Simulation summary

[AM05] MoSiC2 (No. 156): volume = 11.5 Å³/atom
[DFT-LDA] Ga2Al3P5 (C2): volume = 19.9 Å³/atom
[PET-OMat-S (machine-learned potential)] Mn2NiAuSb2 (R3m), +1% biaxial strain in the (0001) plane: volume = 20.0 Å³/atom
[PET-OMAD-S+D3(BJ) (machine-learned potential)] TaVO5 (P21/m): volume = 11.4 Å³/atom; vs expt.: TaVO5 (Pnma): volume 16.19 Å³/atom (diffraction)